Q: What does vdW-DF-cx give for orthorhombic TaSeCl in Pmn2<sub>1</sub>, #31?
A: The formation energy per atom is -1.07 eV per atom.

Task: estimate the DFT (r2SCAN) result for monoclinic BeMn<sub>15</sub>Ca<sub>7</sub>BaP<sub>16</sub> in Cm, #8.
Answer: formation energy per atom -0.95 eV per atom

Q: What does r2SCAN+rVV10 give for tetragonal Y<sub>36</sub>CsN<sub>36</sub> in P4/mmm, #123?
A: The formation energy per atom is -1.91 eV per atom.

Task: estimate the HSE06+D3 result for GaPHCl in P-3m1.
Answer: formation energy per atom -0.56 eV per atom

Task: estimate the DFT (r2SCAN) result for Zr2SiAs in P63/mmc.
Answer: formation energy per atom -0.98 eV per atom

Task: estimate the r2SCAN+rVV10 result for tetragonal potassium niobate.
Answer: formation energy per atom -2.83 eV per atom
When KNbO3 (orthorhombic perovskite, Amm2) is measured, the formation enthalpy is -1336 kJ/mol, or -2.769 eV/atom (powder, 298 K, oxide melt solution calorimetry with thermochemical cycle).

Task: estimate the r2SCAN+rVV10 result for NaInGeSe4 in P1.
Answer: formation energy per atom -0.69 eV per atom

Task: estimate the DFT (r2SCAN) result for orthorhombic CuSc in Pnma, #62.
Answer: formation energy per atom -0.24 eV per atom